Simulation summary

formula & space group & theory & result & experiment \\
\hline
Li$_2$SrPbSb$_2$ & P$\bar{3}$m1 & HSE & theoretical lowest direct bandgap 1.259 eV; median optical transition energy 2.456 eV & - \\
La$_3$CuGeSe$_7$ & P6$_3$ & vdW-DF3-opt1 & volume 25 A^3/atom & volume 25.46 Å³/atom (diffraction) \\